First-principles data

DFT (PBEsol) predicts that Pt2Cu3 (space group R-3m) (+2.4% biaxial strain in the (0001) plane) has an atomic volume of 13.4 Å3/atom.

r2SCAN+D3(BJ) predicts that Ca1 Mg1 Rb2 Sb2 (space group P-4m2) has a theoretical Eg (direct) of 1.780 eV.

r2SCAN meta-GGA gives Au1 La1 O1 (space group P4/nmm) (remark: without LO-TO splitting) a highest-frequency Γ mode without LO–TO splitting of 438 cm⁻¹.

DFT-LDA predicts that Hf2 Te6 Ti1 (space group R-3) has a DOS near EF (about ±0.2 eV) of 0.456 states/eV per atom.

HISS predicts that In3GaAsSb3 (space group R3m) has a theoretical bandgap of 0.27 eV.

evGW@r2SCAN predicts that ordered Si0.5Ge0.5 (space group I2_12_12_1) has a theoretical Eg (direct) of 1.050 eV.

r2SCAN meta-GGA gives Li3 P1 S4 (space group P-43m) a ρ of 1.909 g/cm^3, an average nearest-neighbor distance ⟨dNN⟩ of 2.200 Å, a cell parameter a of 5.390 Å and an average Li-site bond length (4 nearest neighbors) of 2.441 Å.

r2SCAN meta-GGA predicts that Na2SrSnBr6 (space group R3) (on the lattice of Na2CaSnBr6) (remark: without LO-TO splitting) has a highest-frequency Γ mode without LO–TO splitting of 174 cm⁻¹.

r2SCAN meta-GGA predicts that Ba2 La2 O5 (space group C2/m) (remark: without LO-TO splitting) has a highest-frequency Γ mode without LO–TO splitting of 476 cm⁻¹.

r2SCAN meta-GGA predicts that Fe1 Mn1 Si8 (space group Cmmm) has an atomic volume of 14.4 Å3/atom.

HSE06 hybrid DFT gives Na2 O6 Sn1 Te1 (space group R-3) an atomic volume of 11.5 Å3/atom. As measured, Na2 O6 Sn1 Te1 (P21/c) has a volume of 11.35 Å³/atom (diffraction).

SevenNet-0 (machine-learned potential) predicts that Si2SnGe (space group Cc) (+2% uniaxial strain along [001], other dimensions held) (remark: without LO-TO splitting) has a highest-frequency Γ mode without LO–TO splitting of 417 cm⁻¹.

DFT (PBEsol) gives Hf1 N1 V2 (space group P4/nmm) a formation energy of -0.95 eV/atom.

HSE06 hybrid DFT predicts that Ga2 Se2 Te1 (space group I4_1md) has a cell parameter a of 7.359 Å, a unit-cell edge length c of 10.90 Å, a ρ of 4.781 g/cm^3, an average nearest-neighbor distance ⟨dNN⟩ of 2.458 Å, a shortest Se–neighbor distance in the first coordination shell of 2.430 Å and a longest Se bond length in the first coordination shell of 2.477 Å. As measured, it has a = 7.261, c = 10.72 Å (diffraction).

DFT-LDA predicts that tetragonal MgF2 has an atomic volume of 10.4 Å3/atom. Measurements on it find a volume of 10.87 Å³/atom (diffraction).

WC gives Al1 In1 O3 (space group R3m) (ε = +1.5% along [11-20], all other strain components zero) a theoretical bandgap of 2.04 eV.

r2SCAN meta-GGA gives La1 O8 V2 Y1 (space group I-4m2) (remark: doubtful) a reciprocal of the direction-averaged inverse hole effective mass of 4.186 m_0.

DFT (PBEsol) gives Ag1 In1 Zr2 (space group Cmmm) a DOS near EF (about ±0.2 eV) of 0.869 states/eV per atom, a mean magnitude of the group velocity on the Fermi surface of 4.469 10⁵ m/s, a polycrystalline shear modulus in the Voigt-Reuss-Hill approximation of 44.26 GPa, an isotropic Young's modulus in the Voigt–Reuss–Hill (VRH) scheme of 117.2 GPa, a polarization-averaged intraband plasma energy of 5.434 eV and a direction-averaged ρλ of 8.876 10⁻¹⁶ Ω m².

DFT (PBEsol) gives YZn2Ga2 (space group I4/mmm) a resistivity–mean free path product in the basal plane of 14.42 10⁻¹⁶ Ω m², a ρλ figure of merit for c-axis transport of 21.02 10⁻¹⁶ Ω m², a Voigt-Reuss-Hill Poisson ratio ν_VRH of 0.288, a polycrystalline P-wave velocity of 4.593 km s⁻¹, a transverse elastic wave velocity in the polycrystal of 2.505 km s⁻¹ and a Debye temperature from elastic constants of 320.0 K.

r2SCAN meta-GGA predicts that Ru2 V1 (space group Immm) (+1.6% biaxial (100) strain at constant perpendicular cell length) has a theoretical bandgap of 0.00 eV.

r2SCAN meta-GGA predicts that RbYIn2Cl6 (space group R3) has a formation energy of -1.90 eV/atom.

r2SCAN meta-GGA predicts that Al1 Ga1 In2 S4 (space group C2) has an atomic volume of 24.7 Å3/atom.

PBE0 predicts that Hg4 Mg1 Se2 Te3 (space group R3m) has a theoretical bandgap of 0.60 eV.

PET-OMat-S (machine-learned potential) gives AgNiIn3 (space group P3m1) a formation energy of -0.06 eV/atom.

DFT-LDA gives Ge1 Li2 Pb1 S3 Se1 (space group Cm) (+1% (010) biaxial strain) an energy relative to the unstrained structure of 1.026 meV/atom and a mean in-plane stress σ∥ (positive = tensile) of 0.792 GPa.

DFT (PBEsol) predicts that Ag4ZrTe3S (space group Cm) has a formation energy of -0.35 eV/atom.

r2SCAN meta-GGA gives F7 K3 Zn2 (space group I4/mmm) (+1.6% (100) biaxial strain) (remark: without LO-TO splitting) a highest-frequency Γ mode without LO–TO splitting of 448 cm⁻¹.

HSE06 hybrid DFT gives Au1 Ni1 (space group P4/nmm) (at a pressure of 8 GPa) (remark: doubtful: the cell isn't fully relaxed) a theoretical bandgap of 0.00 eV.

r2SCAN meta-GGA gives Cu2 F2 S1 Se1 Sr2 (space group P4mm) a lowest zone-center optical phonon frequency (negative if imaginary) of 55.88 cm⁻¹, a mean high-frequency relative permittivity of 5.107 and a directionally averaged long-wavelength refractive index of 2.260.

HSE06 hybrid DFT gives Ca1 Mg1 Sb1 (space group I4/mmm) a DOS near EF (about ±0.2 eV) of 0.178 states/eV per atom.

DFT (PBEsol) gives Pb2 S3 Te1 Zn2 (space group Pm) (remark: without LO-TO splitting) a highest-frequency Γ mode without LO–TO splitting of 331 cm⁻¹.

PET-OMat-S (machine-learned potential) predicts that Ge4 Hf4 Ni1 Pt3 (space group R3m) has a lowest zone-center optical phonon frequency (negative if imaginary) of 47.20 cm⁻¹, a directionally averaged lattice thermal conductivity κL at 300 K of 8.501 W/(m·K), a 300 K lattice thermal conductivity (LTC) transverse to the c axis of 9.344 W/(m·K), a lattice thermal conductivity parallel to c (300 K) of 6.816 W/(m·K) and a directionally averaged lattice thermal conductivity at 300 K without isotope scattering of 8.608 W/(m·K).